When ordered GaP0.75Sb0.25 (R3m, rhombohedral) is calculated with DFT (r2SCAN), the volume is 22.2 Å³ per atom.
When C2 Hf1 Si1 (R3m, rhombohedral) is calculated with vdW-DF-cx, the volume is 13.2 Å³ per atom.
When NbWAl6 (P4/mmm) (at 16 GPa) is calculated with r2SCAN+SOC, the volume is 14.0 Å³ per atom.
When Ge1 La1 O7 Si1 Y1 (P1, triclinic) (ε_biax = +1.2% in the (010) plane) is calculated with MACE-MPA-0 (machine-learned potential), the volume is 14.8 Å³ per atom.
We ran LDA+U on Cd1 S1 Se1 Zn1 (Pmm2, orthorhombic) (ε_biax = -1% in the (001) plane) and found that its volume is 22.6 Å³ per atom.
When Cu2 Nb1 S6 Ta1 (Pmc2_1, orthorhombic) is calculated with PET-OMAD-S (machine-learned potential), the volume is 19.0 Å³ per atom.
We ran DFT (r2SCAN) on F4 Mg1 Sr1 (P4/mmm, tetragonal) and found that its volume is 13.0 Å³ per atom. Experimentally, F4 Mg1 Sr1 (P21) has a volume of 13.20 Å³/atom (150 K, diffraction).
When Sn5SiGe6 (P31m) (-1% biaxial strain in the (0001) plane) is calculated with DFT (PBE), the volume is 28.0 Å³ per atom.
We ran DFT (PBE) on Li1 O3 Ta1 (C2/c, monoclinic) (ε_biax = -3% in the (100) plane) and found that its volume is 11.9 Å³ per atom. Experiment gives unstrained Li1 O3 Ta1 (R3c) a volume of 10.56 Å³/atom (diffraction).
We ran SevenNet-0 (machine-learned potential) on Na2HgF4 (I4/mmm) (at 2 GPa) and found that its volume is 17.3 Å³ per atom.
When Cs5NaSe3 (P-62m) is calculated with DFT (PBEsol), the volume is 44.1 Å³ per atom.
When As6 Re4 S3 (R3m, rhombohedral) is calculated with MACE-MPA-0 (machine-learned potential), the volume is 19.4 Å³ per atom.
We ran TPSS on C3 Si2 Ta1 (P3m1, trigonal) and found that its volume is 11.7 Å³ per atom.
We ran GFN1-xTB (tight binding) on ordered Ge0.375Si0.625 (Pmm2, orthorhombic) (ε_biax = +3% in the (001) plane) and found that its volume is 23.5 Å³ per atom.
We ran CHGNet 0.3.0+D3(BJ) (machine-learned potential) on N2 Si1 Zn1 (R3m, rhombohedral) (at 10 gigapascals) and found that its volume is 10.0 Å³ per atom.
When Al2 Bi1 O6 Ti1 (P4/mmm, tetragonal) is calculated with DFT-LDA, the volume is 9.7 Å³ per atom.